Computed values

r2SCAN run on PtZn2In (#194) finished: V/N = 17.4 Å³ per atom
r²SCAN+rVV10 run on Sr2CaSe3 (#164) finished: V/N = 28.8 Å³ per atom
r2SCAN run on La6Mg5Ga (#65) finished: V/N = 30.6 Å³ per atom
r2SCAN run on Y2MgInN (#123) finished: V/N = 20.4 Å³ per atom
r2SCAN run on Ba2CaAl2Ge2 (Immm) finished: V/N = 29.6 Å³ per atom
r²SCAN+rVV10 run on C10H10N2O8S2Zn (#2) finished: V/N = 10.0 Å³ per atom
r2SCAN run on Y6Se3S2 (#12) finished: V/N = 24.1 Å³ per atom
r2SCAN run on Zn2TeF8 (#12) finished: V/N = 13.1 Å³ per atom
r2SCAN run on Pu2O(PO4)2 (#64) finished: V/N = 15.4 Å³ per atom
r2SCAN run on La7Co2Ga2 (Cmmm) finished: V/N = 29.0 Å³ per atom
r2SCAN run on indium antimonate (InSbO4) (#14) finished: V/N = 12.0 Å³ per atom
r2SCAN run on LaNiAgSn2 (#129) finished: V/N = 22.1 Å³ per atom
r2SCAN run on osmium dioxide (OsO2) (#205) finished: V/N = 9.7 Å³ per atom; vs experimental value: OsO2 (P42/mnm): volume 10.75 Å³/atom (diffraction)
r2SCAN run on Er3Cu3Sb4 (#220) finished: V/N = 21.4 Å³ per atom
r2SCAN run on NaAgCaF4 (#74) finished: V/N = 15.8 Å³ per atom
r2SCAN run on Ce3PuO8 (#65) finished: V/N = 13.3 Å³ per atom
r2SCAN run on ScCuZn11 (#12) finished: V/N = 14.4 Å³ per atom
r²SCAN+rVV10 run on KAgPo (#129) finished: V/N = 31.8 Å³ per atom
r2SCAN run on NaAgCdS2 (#156) finished: V/N = 21.8 Å³ per atom
r²SCAN+rVV10 run on Sn2SBrCl (P2/c) finished: V/N = 29.9 Å³ per atom
r2SCAN run on Lu5Ga3 (#193) finished: V/N = 23.8 Å³ per atom
r2SCAN run on Rb2TlSbO4 (I-4) finished: V/N = 22.4 Å³ per atom
r²SCAN+rVV10 run on Cs3OsN3 (#176) finished: V/N = 29.1 Å³ per atom
r2SCAN run on Y2InSi2 (P4/mbm) finished: V/N = 21.8 Å³ per atom